Computed values

Pb3ZnSe2Te2 [Amm2] / DFT-PBEsol / V/N: 30.0 A^3/atom
Fe2CoPtNi2 [P4mm], -1.6% biaxial strain in the (110) plane / DFT-r2SCAN / magnetic moment per atom: 1.60 μB per atom
BP [R-3m] / GFN1-xTB (tight binding) / V/N: 12.1 A^3/atom; vs experimental value: BP (F-43m): volume 11.68 Å³/atom (diffraction)
Ti3Fe2Zn [P4/mmm], at 2.5 GPa / HSEsol / V/N: 12.9 A^3/atom
LuCuO2 [P63/mmc] / DFT-r2SCAN (remark: doubtful) / reciprocal of the direction-averaged inverse hole effective mass: 4.607 m0
RbLi2TeF [P4/mmm] / DFT-HSE06 / ρ_calc: 3.468 g/cm³ / mean distance to the closest neighbouring atom: 2.631 Å / length of lattice vector a: 4.803 Å / c-axis length: 5.105 Å / mean distance between the lithium site and the 2 closest atoms: 2.402 Å
Zn2Ge [Fm-3m] / DFT (LDA) (remark: without LO-TO splitting) / highest optical phonon frequency at Γ: 175 cm⁻¹
Ta2MoLi [P4/mmm] / PET-MAD-S 1.6 (machine-learned potential) / E_form: 0.22 eV atom⁻¹